crystal & space group & system & method & remark & result & measured \\
\hline
La2Dy4O9 & Cm & - & DFT-HSE06 & 4f levels left out & theoretical smallest direct band-gap energy E$_{g}$,dir 5.25 eV & - \\
Co3Ga2Ge & Cmmm & - & DFT-r2SCAN & - & calculated density 7.68 g/cm³; cohesive energy per atom 4.07 eV atom⁻¹; DOS at the Fermi level 0.612 per eV per atom & - \\
Gd$_{4}$CH$_{2}$Se$_{3}$ & P6$_{3}$/mmc & - & DFT-PBE & - & calculated density 7.76 g/cm³; energy above the convex hull of competing phases 20 meV atom⁻¹; cohesive energy per atom 4.81 eV atom⁻¹ & - \\
CsPt2IrSe6 & P-31m & - & r²SCAN+rVV10 & - & −ΔE$_{rxn}$ for O$_{2}$ uptake 3.43 eV per molecule; first-step gravimetric O$_{2}$ capacity 1.0 % & - \\
vanadium oxide (V$_{2}$O$_{5}$) & P2$_{1}$/m & - & r²SCAN+rVV10 & - & atomic volume 12.2 A^3/atom & V2O5 (Pmmn): volume = 12.65 Å³/atom (diffraction) \\
TaBe3 & R-3m & - & DFT-PBE & - & magnetic moment per atom 0.00 μB/atom & - \\
Sc8Rh7 & Pm-3m & - & DFT-r2SCAN & - & formation enthalpy -0.96 eV atom⁻¹ & - \\
lithium nitride (Li$_{3}$N) & Pm$\bar{3}$m & - & DFT-HSE06 & - & theoretical smallest direct band-gap energy E$_{g}$,dir 2.60 eV & - \\
sodium nickel oxide (NaNi$_{2}$O$_{4}$) & I4$_{1}$/amd & - & DFT-r2SCAN & - & atomic volume 10.3 A^3/atom & - \\
Ni$_{7}$In$_{2}$Si$_{8}$O$_{26}$ & P1 & - & DFT-HSE06 & - & formation enthalpy -2.26 eV atom⁻¹ & - \\
tantalum vanadium hydride (Ta$_{4}$V$_{8}$H$_{5}$) & P$\bar{6}$m2 & - & DFT-r2SCAN & - & formation enthalpy -0.16 eV atom⁻¹ & - \\
iridium fluoride (IrF$_{5}$) & Cmc2$_{1}$ & - & DFT-r2SCAN & - & maximum atomic magnetic moment μ$_{max}$ 0.84 Bohr magnetons; net magnetization 0.00 T; energy advantage of parallel spin alignment over the best alternative arrangement -17 meV per magnetic atom & - \\
Mo(OH)$_{3}$ & R3c & - & r²SCAN+U+rVV10 & - & calculated density 4.05 g/cm³; energy above the convex hull of competing phases -1 meV atom⁻¹ & - \\
copper cobalt oxide (Cu$_{4}$CoO$_{5}$) & C2/c & - & r²SCAN+U & - & atomic volume 10.9 A^3/atom & - \\
lutetium indium oxide (Lu$_{4}$In$_{2}$O$_{9}$) & C2/m & - & DFT-HSE06 & - & theoretical band-gap energy 4.28 eV & - \\
O & C2/m & - & DFT-r2SCAN & - & formation enthalpy 0.13 eV atom⁻¹ & - \\
Ca3B2N4 & C2/m & - & DFT-r2SCAN & - & calculated density 2.50 g/cm³; energy above the convex hull of competing phases 92 meV atom⁻¹; cohesive energy per atom 5.47 eV atom⁻¹ & Ca3B2N4 (β, cubic, Im-3m): density = 2.511 g/cm³ (calculated from X-ray cell) \\
Y$_{12}$Ru$_{2}$Cu$_{2}$Ag$_{3}$ intermetallic & Immm & - & DFT-r2SCAN & - & magnetic moment per atom 0.00 μB/atom & - \\
ytterbium magnesium telluride (YbMg$_{4}$Te$_{5}$) & I$\bar{4}$ & - & r²SCAN+rVV10 & - & atomic volume 35.1 A^3/atom & - \\
CrB-type ZrNi (010) surface & - & nonmagnetic calculation & DFT-r2SCAN & - & surface energy per unit area 1.65 J/m^2 & - \\
Fe3GaO6 & Pna21 & - & DFT-r2SCAN & - & magnetic moment per atom 0.50 μB/atom & - \\
Na$_{8}$Pd$_{9}$Pb$_{3}$ intermetallic & Cmm2 & - & DFT-r2SCAN & - & magnetic moment per atom 0.00 μB/atom & - \\
scheelite ErCrO$_{4}$ & - & - & r²SCAN+U & 4f levels left out & theoretical band-gap energy 0.51 eV & - \\
cobalt iodide (CoI$_{6}$) & P$\bar{4}$2$_{1}$c & - & r²SCAN+U & the magnetic order is undecided & maximum atomic magnetic moment μ$_{max}$ 2.58 Bohr magnetons; net magnetization 0.00 T; energy advantage of parallel spin alignment over the best alternative arrangement 0.0 meV per magnetic atom & - \\
scandium tungsten oxide (ScWO$_{4}$) & P$\bar{1}$ & - & DFT-r2SCAN & - & formation enthalpy -2.89 eV atom⁻¹ & - \\
Cs2AgBiBr6 & C2 & - & HSEsol & - & magnetic moment per atom 0.00 μB/atom & - \\
RuSi$_{4}$P$_{4}$ & P1 & - & DFT-r2SCAN & without LO-TO splitting & highest phonon wavenumber at q = 0 (without LO–TO splitting) 523 1/cm & - \\
orthorhombic Ca$_{2}$Si & - & - & DFT-PBEsol & - & formation enthalpy -0.49 eV atom⁻¹ & formation enthalpy = -168 kJ/mol (powder, 298 K, Knudsen effusion mass spectrometry and microbalance) \\
strontium vanadium sulfide (SrV$_{3}$S$_{6}$) & C2/m & double counting: fixed, kelvin: 600 & PBEsol+DMFT at 600 K with a fixed double counting, paramagnetic & - & DMFT spectral gap in the paramagnetic state 0.0 eV; DMFT mass enhancement 1/Z 2.6; Sommerfeld coefficient γ per formula unit from DMFT 96.9 mJ/(mol K²); largest long-lived local moment along one axis in paramagnetic DMFT 1.3 Bohr magnetons; largest DMFT instantaneous on-site magnetic moment (z component) 2.13 Bohr magnetons & - \\
double perovskite Ca$_{2}$CrSbO$_{6}$ & - & - & DFT-r2SCAN & - & theoretical smallest direct band-gap energy E$_{g}$,dir 1.93 eV & - \\
NiFeO(PO$_{4}$) & Pnma & - & DFT-r2SCAN & - & magnetic moment per atom 0.00 μB/atom & - \\
NaLuPb intermetallic & P6$_{3}$/mmc & - & DFT-r2SCAN & - & formation enthalpy -0.40 eV atom⁻¹ & - \\